DFT results

1. In2 Pd3 W1 (space group P4/mmm, no. 123): PET-OMat-S (machine-learned potential) c44 53.83 GPa, Hill-averaged Poisson ratio 0.363, polycrystalline longitudinal elastic wave velocity vl 4.095 km/s, polycrystalline shear wave velocity 1.897 km/s, elastic Debye temperature θD 247.3 K
2. ZrTi2Si2 (space group P4/mbm): BEEF-vdW V/N 16 Å³/atom
3. Sr2CuPbTe4 (space group P2/m): DFT-HSE06 mean density of states in a window of roughly ±0.2 eV centred on EF 0.508 states/eV per atom
4. Cu4 Li2 Pt1 (space group I4/mmm, no. 139), lattice fixed to that of PtAu2Cu4: LDA (VWN) mean density of states in a window of roughly ±0.2 eV centred on EF 0.321 states/eV per atom
5. ordered Al0.5In0.5OCl (space group Pmm2, no. 25): optB88-vdW (remark: without LO-TO splitting) ω_max(Γ) 713 cm⁻¹
6. C1 Zr1 (space group P6/mmm, no. 191): DFT-r2SCAN ρλ figure of merit for c-axis transport 13.41 10⁻¹⁶ Ω m²
7. As2 Ba1 Co1 Rh1 (space group I-4m2, no. 119): DFT-r2SCAN (remark: without LO-TO splitting) ω_max(Γ) 272 cm⁻¹
8. Mg1 O6 V2 (space group C2/m, no. 12): DFT-r2SCAN (remark: doubtful: the cells may differ in a second way, such as a distortion that only some of them made, so their differences needn't come from the stated change) V/N 13 Å³/atom; vs measured: volume 11.28 Å³/atom (diffraction)
9. Sb1 Ta1 Ti1 (space group I4/mmm, no. 139), strained +1.8% in shear between [001] and [110]: DFT-HSE06 (remark: without LO-TO splitting) ω_max(Γ) 253 cm⁻¹
10. As1 Ga2 In1 Sb2 (space group P3m1, no. 156): r²SCAN+SOC V/N 29 Å³/atom
11. Ag1 In1 Se4 Zn2 (space group I-42m, no. 121), biaxially strained by -3% in the (001) plane: WC calculated smallest direct gap 0.284 eV
12. Hg1 S1 Se2 Zn2 (space group P3m1, no. 156): DFT-HSE06 V/N 24 Å³/atom
13. Pb3 S4 Sb2 Te2 (space group R-3m, no. 166): rVV10 (remark: doubtful: the gap is so narrow that the bands may be inverted) hole conductivity effective mass (directional harmonic mean) 0.105 mₑ
14. B1 Ga5 In1 P7 (space group R3m, no. 160): GFN1-xTB (tight binding) (remark: without LO-TO splitting) ω_max(Γ) 648 cm⁻¹
15. As2 Ga2 In5 P5 (space group R3m, no. 160), +1.5% (0001) biaxial strain, out-of-plane dimension fixed: DFT-HSE06 (remark: without LO-TO splitting) ω_max(Γ) 362 cm⁻¹
16. Lu1 O2 Sc1 Y6 (space group Fm-3m, no. 225): DFT-HSE06 calculated Eg 0.0 eV